Simulation summary

## Fr3CsH4O4 (P1)
HSE06 results
density: 5.851 g/cm³
average nearest-neighbour interatomic distance: 1.666 angstrom
cell parameter a: 6.400 angstrom
lattice parameter b: 6.420 angstrom
unit-cell parameter c: 6.421 angstrom
mean interatomic distance between francium and its 11 nearest neighbouring atoms: 3.277 angstrom

## BaSrFeO4 (Cmcm), neutral F interstitial, 28-atom cell
r2SCAN results
largest displacement magnitude among host-lattice atoms: 2.480 angstrom

## In3Ga2Al3As8 (P222), tin at the indium position (site 2 of 3), sublattice concentration 1/6
r2SCAN results
substitution energy: 1.37 eV

## Ga3AlP4 (P3m1), neutral Ga-on-P antisite (site 3 of 8), 48-atom cell, from the pure elements
PBEsol results
formation enthalpy: 2.49 eV

## BaPtIn3 (P4/nmm), (100) surface, 4.8 Å film
PBEsol results
computed electronic band gap: 0.00 eV

## rhombohedral barium bismuth oxide (R-3), selenium at the bismuth position (site 2 of 2), sublattice concentration 1/6
PET-MAD-S 1.6 (machine-learned potential) results
substitution energy: 1.09 eV

## W3MoC4, (100) film, about 7 Å thick ({11-20} on the underlying hexagonal axes), with V for the outermost Mo
LDA results
computed electronic band gap: 0.00 eV

## Hg2Zn3S4Se (I-4m2)
LDA results
remark: doubtful: it includes the strain energy of another functional's geometry
heat of formation: -0.53 eV/atom

## Ni4CuIn (F-43m), neutral nickel vacancy, 24-atom supercell, referenced to the pure elements
LDA results
remark: doubtful: it includes the strain energy of another functional's geometry
formation enthalpy: 1.22 eV

## MoWFe4Pt6 (I4/mmm)
r2SCAN results
heat of formation: -0.31 eV/atom

## AgCdAlTe3 (Cm), (010) surface, 11.1 Å film
PBEsol results
computed electronic band gap: 1.28 eV

## CoPt2Cu (R-3m), (11-20) surface plane, 13.4 Å thin film
PBEsol results
surface formation energy: 2.28 J m⁻²

## BaMgPb (P4/nmm)
r2SCAN results
cell parameter a: 4.987 angstrom
unit-cell parameter c: 8.244 angstrom
density: 5.974 g/cm³
average nearest-neighbour interatomic distance: 3.258 angstrom
mean interatomic distance between lead and its 4 nearest neighbouring atoms: 3.062 angstrom

## Al2PAs (I-42d)
LDA results
remark: doubtful
effective mass of electrons: 0.31 m0

## CaYAu2Ga4 (Amm2), neutral gold-on-calcium antisite defect, 32-atom supercell, referenced to the pure elements
PET-OMat-S (machine-learned potential) results
formation enthalpy: 2.04 eV

## AcBr2I (Cmcm), (001) surface plane, 9.5 Å thin film
HISS results
electron affinity (EA): 3.08 eV

## PdPtNi2Ge2 (P4mm), silicon at the germanium position (next to 4 Ni, 1 Pd and 4 Pt), sublattice concentration 1/8
r2SCAN+SOC results
density of states within about 0.4 eV of the Fermi energy: 0.231 states/eV per atom

## Sc2Zr2Se3S3 (Pm)
mBEEF results
density of states within about 0.4 eV of the Fermi energy: 0.263 states/eV per atom
E_mix (ref. ScZrSe3 and ScZrS3, both P-6c2): 4.046 meV atom⁻¹

## Ru2Ni2Cu (P-3m1)
r2SCAN results
density of states within about 0.4 eV of the Fermi energy: 1.044 states/eV per atom

## Mo5Pt4 (I4/mmm)
PET-OMAD-S (machine-learned potential) results
compression modulus: 285 GPa

## MgSc2Br6 (C2/m), two-dimensional structure, 3 monolayers
LDA results
work function Φ: 4.01 eV

## MgZnO2 (P-4m2), neutral magnesium-on-zinc antisite defect, supercell size: 32 atoms
HSE06 results
computed maximum bandgap in the neighbourhood of the Fermi energy: 3.609 eV
computed highest occupied to lowest unoccupied eigenvalue gap: 3.609 eV
expt.: MgZnO2 (alloy, P63mc): band gap 4.5 eV (film)

## Au4SnSiSb2 (Imma)
HSE06 results
volume: 21.6 Å^3/atom

## Pb3CdSn2Te6 (Pm), neutral tin vacancy (site 1 of 2), 24-atom supercell, referenced to the pure elements
r2SCAN results
formation enthalpy: 0.86 eV

## V3Ru2Fe2 (R-3m)
SevenNet-0 (machine-learned potential) results
heat of formation: -0.26 eV/atom

## BaPd2InGe (P4/nmm), (100) surface, 6.7 Å film
PBEsol results
density of states within about 0.2 eV of the Fermi energy: 0.560 states/eV per atom

## TiNiCu2, (001) surface slab, thickness ≈ 10 Å, indexed as {001} in the underlying tetragonal cell
PBEsol results
work function Φ: 4.82 eV

## Mg3Ir2Cu (Cmmm), (100) surface plane, 4.3 Å thin film
PBEsol results
density of states within about 0.2 eV of the Fermi energy: 0.570 states/eV per atom

## Rb2CaH4 (I4/mmm)
AK13 results
hole eff. mass (directional harmonic avg.): 3.943 m0

## EuHg3 (P63/mmc), (0001) surface plane, 5.0 Å thin film
PBEsol results
remark: not the ground state
average nearest-neighbour interatomic distance: 3.119 angstrom
vertical distance between the film's topmost and bottommost nuclei: 2.822 angstrom
minimum interatomic distance: 3.096 angstrom

## Cu3NiTeSe3 (R3m)
PBEsol results
compression modulus: 31 GPa

## La2Ir2Ni (Immm), (100) surface plane, 8.5 Å thin film
r2SCAN results
density of states within about 0.2 eV of the Fermi energy: 0.850 states/eV per atom